Simulation summary

When orthorhombic Al6P5As (space group No. 21) is calculated with PBEsol, the volume per atom is 20.9 Å³/atom.
We ran vdW-DF-cx on Cu2Si (space group P-62m) and found that its volume per atom is 12.1 Å³/atom.
When B11 TiAu (space group P4/nmm) is calculated with BLYP, the volume per atom is 18.0 Å³/atom. As measured, TiAu (Pm-3m) has a volume of 17.23 Å³/atom (diffraction).
When fluorite-type Al2Cu (space group Fm-3m) is calculated with EAM (force field), the volume per atom is 15.2 Å³/atom. Measurements on Al2Cu (I4/mcm) find a volume of 14.96 Å³/atom (diffraction).